DFT results

ScIn4GaN6 (space group P3m1, #156)
functional: SevenNet-0 (machine-learned potential)
formation energy: -0.3 eV/atom

ordered Ge0.5Si0.5O2 (space group P63, #173)
functional: PBE
volume: 17 Å³/atom

CdCo4O5 (space group I-4m2)
functional: HSEsol
magnetic moment: 1.2 μB/atom

GaAlAsSb (space group Pmm2, #25)
functional: HSE06@PBE
theoretical band gap: 0.8 eV

ordered Cd0.5Zn0.5O (space group P3m1, #156), at a pressure of 5 GPa
functional: PBE+U
volume: 14 Å³/atom

ScCu2GaO4 (space group P-3m1, #164), -1.6% uniaxial strain parallel to [0001]
functional: GW (G₀W₀@PBE)
theoretical smallest direct gap: 2.865 eV

Sr3Ca3Au2ZnHg (space group Amm2, #38), +2.4% biaxial strain in (001), no Poisson relaxation
functional: PBEsol
mean distance to the nearest neighbour: 3.164 Å
shortest distance from Au to its first shell of neighbours: 3.029 Å
longest distance from Au to its first shell of neighbours: 3.407 Å

RbCoMnF6 (space group C2/m, #12)
functional: PBE+U
formation energy: -2.7 eV/atom

TaMoS3Se (space group P3m1, #156), (0001) in-plane biaxial strain of +3%
functional: r2SCAN+rVV10
theoretical band gap: 0.0 eV

WSbI (space group P-6m2), at 1.5 GPa
functional: r2SCAN
density of states within about 0.2 eV of the Fermi level: 0.864 states/eV per atom

WCrGe2Si2 (space group Amm2)
functional: PBE
volume: 14 Å³/atom

ordered In0.5Al0.5Sb (space group P3m1, #156), +2% uniaxial strain parallel to [11-20]
functional: LDA
lowest optical phonon at the zone centre (negative if imaginary): 36.76 cm⁻¹

Na2Se (space group P63/mmc, #194), at a pressure of 0.5 GPa
functional: PBE
shear modulus (Hill average): 7.84 GPa
Young's modulus (Hill average): 21.45 GPa
elastic constant C11: 46.54 GPa
elastic constant C12: 41.13 GPa
elastic constant C13: 14.37 GPa

PdBr2, two-dimensional (2D) nanosheet, in the unit cell of NiBr2
functional: PBE
density of states within about 0.2 eV of the Fermi level: 1.968 states/eV per atom

ordered Ga0.5Al0.5As (space group P-4m2, #115), (001) in-plane biaxial strain of -1.5%
functional: PBEsol
energy relative to the unstrained cell: 3.792 meV/atom
mean in-plane stress, positive in tension: -1.752 GPa

Mg2VMn2O8 (space group Pmn21, #31)
functional: PBE+U
volume: 11 Å³/atom

Ta2O5 (space group Cmmm, #65), +1% biaxial strain in (001), no Poisson relaxation
functional: PBEsol
remark: without LO-TO splitting
highest zone-center phonon: 811 cm-1

SnHgSeTe (space group R3m)
functional: LDA
volume: 26 Å³/atom

ordered Zr0.25Hf0.75Si (space group Pmmm, #47)
functional: LDA
remark: doubtful: it includes the strain energy of another functional's geometry
formation energy: -0.6 eV/atom

Si4C3Ge (space group P3m1), at 3 GPa
functional: rev-vdW-DF2
theoretical band gap: 0.0 eV

LiGaO2 (space group P3m1, #156)
functional: MACE-MPA-0 (machine-learned potential)
volume: 11 Å³/atom
expt.: LiGaO2 (Pna21): volume 10.75 Å³/atom (diffraction)

K2SnO3 (space group Pnma, #62), +4.5% biaxial strain in (100), no Poisson relaxation
functional: PBEsol
theoretical band gap: 2.2 eV

TiNb3Rh6Al2 (space group P-3m1)
functional: PBE
remark: doubtful: it includes the strain energy of another functional's geometry
formation energy: -0.6 eV/atom

alpha-MgH2 (space group P42/mnm, #136)
functional: PBEsol+D3(BJ)-ATM
lowest optical phonon at the zone centre (negative if imaginary): 184.3 cm⁻¹
mean electronic relative permittivity: 4.187